When WZrS2Te2 in P-6m2 is calculated with LDA, the ΔE<sub>f</sub> is -0.73 eV per atom.
When ZrSi2CGe2 in Imm2 is calculated with LDA, the ΔE<sub>f</sub> is 0.12 eV per atom.
We ran GGA-PBEsol on sodium copper oxide (Na<sub>3</sub>CuO<sub>3</sub>) in P4<sub>2</sub>/mnm (+1.5% equibiaxial strain in (110)) (remark: doubtful) and found that its harmonic average of the effective mass of holes over crystal directions is 7.369 m₀.
When intermetallic Li<sub>2</sub>CuIn in Fm-3m is calculated with GGA-PBE, the ΔE<sub>f</sub> is -0.13 eV per atom.
We ran GGA-PBE on zirconium tungsten nitride (ZrWN<sub>2</sub>) in P4/mmm and found that its V/N is 11.1 Å3/atom.
As measured, Sn3N4 (γ, spinel, Fd-3m) at ambient pressure has a = 9.037 Å and a density of 7.42 g/cm³. We ran GGA-PBEsol on spinel Sn<sub>3</sub>N<sub>4</sub> (pressurized to 6 GPa) and found that its a is 8.950 angstrom, its density is 7.637 g cm⁻³, its nearest-neighbor distance averaged over all atoms is 2.098 angstrom and its mean radius of the first coordination shell around the tin site is 2.140 angstrom.
We ran PBE+D3(BJ) on tin fluoride (SnF<sub>4</sub>) in I4/mmm and found that its softest optical mode frequency at q = 0 (negative if unstable) is 133.3 1/cm, its average ε<sub>∞</sub> is 2.450, its static refractive index n(0) averaged over directions is 1.565 and its signed birefringence (n<sub>ε</sub> − n<sub>ω</sub>) is -0.003.
We ran rev-vdW-DF2 on Zr<sub>2</sub>CSn MAX phase and found that its average DOS within approximately ±0.2 eV of the Fermi level is 0.397 states/eV per atom.
We ran GGA-PBEsol on Sn<sub>3</sub>S<sub>2</sub>Se in Immm (-2% equibiaxial strain in (100)) and found that its V/N is 23.9 Å3/atom.
We ran PET-OMat-S+D3(BJ) (machine-learned potential) on AlB<sub>3</sub>As<sub>4</sub> in P-6m2 and found that its ΔE<sub>f</sub> is 0.75 eV per atom.
Experimentally, ScB2 (P6/mmm) has a bulk modulus of 196 GPa (powder, high-pressure X-ray diffraction). We ran PET-OMAD-S (machine-learned potential) on AlB2-type ScB<sub>2</sub> and found that its bulk modulus is 178 GPa.
In the lab, LiC (Immm) shows a volume of 11.99 Å³/atom (diffraction). When LiC in Immm is calculated with GGA-PBEsol, the V/N is 11.4 Å3/atom.